GdVO4 (space group I41/amd) was studied in r²SCAN+D3, where its a equals 7.190 Å and its unit-cell parameter c equals 6.329 Å. When GdVO4 (I41/amd) is measured, a = 7.21, c = 6.346 Å (298 K, powder XRD).
Within r2SCAN, tetravanadium heptoxide (space group P$\bar{1}$, triclinic) is found to have a cell volume per atom of 10.0 Å³/atom. When it is measured, the volume is 10.04 Å³/atom (diffraction).
Within BEEF-vdW, Sc$_{5}$Ge$_{3}$ (space group P6$_{3}$/mcm, hexagonal) is found to have an a of 7.968 Å and a unit-cell parameter c of 5.895 Å. Measurements on it find a = 7.94, c = 5.88 Å (hexagonal).
Within r2SCAN, triclinic cupric tungstate (space group P$\bar{1}$, triclinic) is found to have an a of 4.717 Å, a unit-cell parameter b of 4.876 Å, a unit-cell parameter c of 5.872 Å, an angle between the b and c axes of 87.82 deg, a ∠(a, c) of 82.16 deg and a unit cell angle ∠(a, b) of 86.95 deg. When it is measured, a = 4.71, b = 5.845, c = 4.888 Å (on the paper's own axes).
GdPd (space group Cmcm, orthorhombic) was studied in RPBE (remark: in its own antiferromagnetic order), where its magnetic moment equals 0.00 μB per atom.
Within LAK, NbS$_{2}$Cl$_{2}$ (space group C2/m, monoclinic) is found to have an a of 6.382 Å, a unit-cell parameter b of 11.252 Å, a unit-cell parameter c of 6.812 Å and a ∠(a, c) of 111.11 deg. As measured, it has a = 6.278, b = 11.091, c = 6.693 Å (crystal structure determination, on the paper's own axes).
Within revPBE, beta-HfB$_{2}$O$_{5}$ is found to have an enthalpy of formation of -2.61 eV atom⁻¹.
L21 Ru$_{2}$VGe was studied in vdW-DF3-opt2, where its cell volume per atom equals 13.4 Å³/atom.